DFT results

With PBEsol, we obtain for TiCuAl2 in P4/mmm a density of 4.797 g/cm³, a mean distance to the nearest neighbour of 2.705 Å, a lattice constant a of 3.915 Å, a lattice constant c of 3.734 Å and a mean distance from the Ti site to its 8 nearest neighbours of 2.705 Å.

Calculations on Bi2MnFeO6 in P4/mmm (external pressure of 4 GPa) with PBE yield a change in volume of -2.258 %.

With r2SCAN, we obtain for Al3PAs2 in Imm2 (remark: doubtful: it includes the strain energy of another functional's geometry) a formation energy of -0.67 eV per atom.

Calculations on wurtzite aluminum antimonide (+1% equibiaxial strain in (0001)) with SevenNet-l3i5 (machine-learned potential) yield an energy relative to the unstrained cell of 1.527 meV/atom and a mean in-plane stress, positive in tension of 0.816 GPa.

When AlGa2N3 (alloy, P63mc) is measured, the band gap is 4.09 eV (film, photoluminescence peak). Calculations on AlGa2N3 in Cmc21 (uniaxially strained by +1.2% along [010]) with HSE06@PBE yield a theoretical smallest direct gap of 3.940 eV.

With PBE, we obtain for L12 PtNi3 in Pm-3m a density of states within about 0.2 eV of the Fermi level of 1.596 states/eV per atom, a mean Fermi velocity of 2.239 10⁵ m/s, a spin polarisation near the Fermi level of -69.66 % and a largest spin moment on one atom of 0.696 μB.

Calculations on ordered Hf0.4Zr0.6O2 in R-3m (external pressure of 2.5 GPa) with SevenNet-0+D3(BJ) (machine-learned potential) yield a volume of 10.9 Å³ per atom.

Calculations on RePd9 in P-6m2 with PET-OMat-S (machine-learned potential) yield a bulk modulus of 173 GPa.

Calculations on Ta2NbTe6 in Cm with rev-vdW-DF2 yield a density of states within about 0.2 eV of the Fermi level of 0.378 states/eV per atom.

Calculations on anatase (titanium dioxide) (uniaxially strained by +1% along [001]) with LDA yield an energy relative to the unstrained cell of 0.296 meV/atom and a uniaxial stress, positive in tension of 1.062 GPa.

With r2SCAN, we obtain for Mg2TiSiO6 in R3 a hole mass (harmonic mean over directions) of 1.625 m_e.

With PBEsol, we obtain for ordered Sn0.5Ge0.5Te in Cm (+0.75% equibiaxial strain in (001)) a volume of 28.6 Å³ per atom.

With PBE, we obtain for hexagonal La2O2S in P-3m1 (remark: without LO-TO splitting) a highest zone-center phonon of 393 cm⁻¹.

With rev-vdW-DF2, we obtain for ordered AlSe0.75S0.25 in P3m1 (biaxially strained by +3% in the (0001) plane, cell otherwise fixed) a theoretical smallest direct gap of 1.567 eV.

Calculations on Pb2SnZrO6 in P4/mmm with PBE yield a theoretical smallest direct gap of 2.338 eV.

When unstrained ZnTe (F-43m) is measured, the band gap is 2.39 eV (2 K). With PBE0, we obtain for zinc telluride (ZnTe) in F-43m (uniaxially strained by -1.6% along [001]) a theoretical smallest direct gap of 2.461 eV.

Calculations on Ti3PtSi4 in Pm (uniaxially strained by +1.5% along [010]) with PBE yield a lattice constant a of 4.950 Å, a lattice constant b of 3.788 Å, a lattice constant c of 6.392 Å, a density of 6.251 g/cm³, a mean distance to the nearest neighbour of 2.490 Å and a shortest distance from Si to its first shell of neighbours of 2.454 Å.

With PBEsol, we obtain for a 2D sheet of Re2Se2STe (remark: doubtful) a work function of 3.99 eV.

Calculations on ordered In0.5Al0.5P in P3m1 (+3% [1-100] uniaxial strain, lateral dimensions fixed) with GFN1-xTB (tight binding) yield an energy relative to the unstrained cell of 7.042 meV/atom and a uniaxial stress, positive in tension of 3.082 GPa.

As measured, HfO2 (P21/c) has a highest zone-centre phonon of 773 cm⁻¹ (Raman scattering). Calculations on HfO2 in P42/nmc with PET-OMat-S (machine-learned potential) (remark: without LO-TO splitting) yield a highest zone-center phonon of 659 cm⁻¹.

Calculations on Al2TaNbN4O2 in P1 (biaxially strained by +2% in the (001) plane, cell otherwise fixed) with HSE06@PBE yield a theoretical band gap of 4.16 eV.

With WC, we obtain for Y2ScInN4 in R-3m a hole mass (harmonic mean over directions) of 0.428 m_e.

With r2SCAN, we obtain for NaTlO in P63mc (+0.5% equibiaxial strain in (0001)) an electron effective mass of 0.29 electron masses.

Calculations on Cd3Hg3S5Se in P3m1 (-1% equibiaxial strain in (0001)) with Stillinger-Weber (force field) yield a volume of 25.1 Å³ per atom.